With r2SCAN, we obtain for tetragonal Sn3SeTe2 (#139) (+0.5% uniaxial strain parallel to [001]) a lattice constant a of 4.429 Å, a cell length c of 18.84 Å, a ρ of 6.202 g/cm³, a mean distance to the closest neighbouring atom of 3.073 Å, a d_min(Sn–first shell) of 3.012 Å and a longest center-to-vertex distance in the Sn coordination polyhedron of 3.241 Å. With TM, we obtain for TaAgGa2 (P4/mmm) a computed band gap of 0.0 eV. Calculations on orthorhombic Zn5Sc3 (#65) with PBEsol yield an average volume per atom of 17 A^3/atom. With PET-OMAD-S+D3(BJ) (machine-learned potential), we obtain for Rh4BiP3S4 (R3) (P1 order with 50% unlike pairs) an energy relative to the ordered R3 structure of -0.855 meV atom⁻¹. Calculations on Ta4V2Ge5 (Ibam) with r2SCAN yield an enthalpy of formation of -0.4 eV atom⁻¹. With r2SCAN, we obtain for H6VO3F3 (R3m) (at 1.5 GPa) a computed band gap of 1.1 eV. With MACE-MPA-0 (machine-learned potential), we obtain for post-perovskite Fe2O3 (biaxially strained by -2.4% in the (001) plane) an average volume per atom of 10 A^3/atom. Measurements on unstrained Fe2O3 (R-3c) find a volume of 10.06 Å³/atom (diffraction). Calculations on tetragonal Cs5AuO2Te (#123) (+0.75% uniaxial strain parallel to [001]) with revTPSS (remark: doubtful) yield a directional harmonic mean hole mass ⟨1/mh*⟩⁻¹ of 1.877 mₑ. Calculations on tetragonal Nb3Ru4Ti (#139) with r2SCAN yield an average DOS within approximately ±0.2 eV of the Fermi level of 0.863 states/eV per atom. Calculations on zircon-type LuPO4 (#141) with LDA yield a computed band gap of 5.9 eV. As measured, it has an optical gap of 8.6 eV (host exciton creation energy). Calculations on tetragonal MgF2 (biaxially strained by +2% in the (110) plane) with CHGNet 0.3.0 (machine-learned potential) yield a strain energy Es of 5.283 meV atom⁻¹ and an average in-plane normal stress (+ tensile, − compressive) of 3.602 GPa. With r2SCAN, we obtain for orthorhombic W3Nb (#63) a computed band gap of 0.0 eV. With AM05, we obtain for trigonal MgMnBr6 (#149) a maximum site-projected spin moment of 2.919 μ_B. Calculations on ZrIr2Co (P4/mmm) (-3.6% biaxial strain in the (100) plane) with HISS+SOC yield a computed band gap of 0.0 eV. With r2SCAN, we obtain for orthorhombic CoPtNi2Si5 (#44) (biaxially strained by +4.5% in the (001) plane) a longest center-to-vertex distance in the Pt coordination polyhedron of 2.796 Å and an ε⊥ (normal to the (001) plane) of -5.507 %. With HSE06, we obtain for trigonal KIrSe2 (#164) an average volume per atom of 23 A^3/atom.